## α-BIBO (C2, #5)
r2SCAN meta-GGA results
total (electronic + ionic) dielectric constant: 8.6
experimental value: static permittivity 13.8 (α, single crystal, 298 K, eps33 component, constant stress, impedance method)

## CdZn3Te4 (Amm2), +1.6% uniaxial strain along [001]
DFT (PBE) results
maximum first-shell Zn–neighbour separation r$_{max}$: 2.718 Å
average strain perpendicular to the loading direction: -0.564 %

## rutile niobium(IV) oxide
DFT (PBEsol) results
V/N: 11.6 Å^3/atom
experimental value: NbO2 (I41/a): volume 11.68 Å³/atom (diffraction)

## BaSrZr$_2$O$_6$ (Pmm2, #25)
DFT (PBE) results
remark: doubtful
directionally averaged hole effective mass (harmonic mean): 1.352 m₀